Within rSCAN, Cs2AgAuTiS4 [C222] is found to have a volume of 27.9 Å³ per atom.

Within DFT (r2SCAN), LaMn2AlGaC [P4mm] is found to have a calculated bandgap of 0.00 eV.

When Li2CoSnS4 (monoclinic, Pc) is measured, the band gap is 2.42 eV. Within DFT (r2SCAN), Li2CoSnS4 [I-42m] is found to have a calculated bandgap of 1.02 eV.

TaPt2S5Te [Cm] was studied in rVV10, where its volume equals 21.5 Å³ per atom.

Within r²SCAN+rVV10, Tl3SeCl [C2/m] (keeping the Tl3SCl lattice) (remark: without LO-TO splitting) is found to have a highest-frequency Γ mode without LO–TO splitting of 166 cm^-1.

Within TPSS, Ta2Ru [P-3m1] (remark: doubtful: it includes the strain energy of another functional's geometry) is found to have a formation energy of -0.28 eV atom⁻¹.

Within SevenNet-l3i5 (machine-learned potential), LuTaO4 [Cmc21] is found to have a lowest optical-branch frequency at the BZ center (negative for an imaginary mode) of 64.56 cm^-1.

Cs2Rb2Mg3CdP4 [Fmm2] was studied in DFT (r2SCAN), where its mean electronic dielectric constant ε∞ equals 6.013 and its zero-frequency electronic refractive index (directional average) equals 2.452.

Within hybrid DFT (HSE06), ordered Zr0.5Ti0.5Si [P21/m] (remark: doubtful: it includes the strain energy of another functional's geometry) is found to have a ΔE relative to Pmn21 of 18.52 meV per atom.

NaBiHf2O6 [Imm2] (uniaxially strained by -2% along [001]) was studied in hybrid DFT (HSE06) (remark: without LO-TO splitting), where its highest-frequency Γ mode without LO–TO splitting equals 809 cm^-1.

ordered CdS0.2Te0.8 [Imm2] was studied in PET-OMAD-S (machine-learned potential), where its volume equals 32.1 Å³ per atom.

Hf2TiV3In2C2 [Fmmm] was studied in DFT (r2SCAN) (remark: doubtful: the cell and its end members may not have kept one structure), where its enthalpy of mixing ΔH_mix from the P4/mmm end members HfTi2InC and HfV2InC equals -3.335 meV per atom.

Sr2AuSb [Fm-3m] was studied in DFT (PBEsol), where its Hill-averaged shear modulus GH equals 25.51 GPa, its Young's modulus E in the Hill approximation equals 63.90 GPa, its C11 equals 86.31 GPa, its C12 equals 21.37 GPa and its C44 equals 21.69 GPa.

Within TM, Ca3ZnN2O [P4/mmm] is found to have a formation energy of -1.38 eV atom⁻¹.

Experiment gives unstrained Au (Fm-3m) a volume of 16.88 Å³/atom (293 K, diffraction). Within PET-OMat-S (machine-learned potential), Au [Fm-3m] (uniaxially strained by +1.5% along [111]) is found to have a volume of 18.0 Å³ per atom.

Within r²SCANh, HfGe3O8 [C2/m] is found to have a calculated bandgap of 3.69 eV.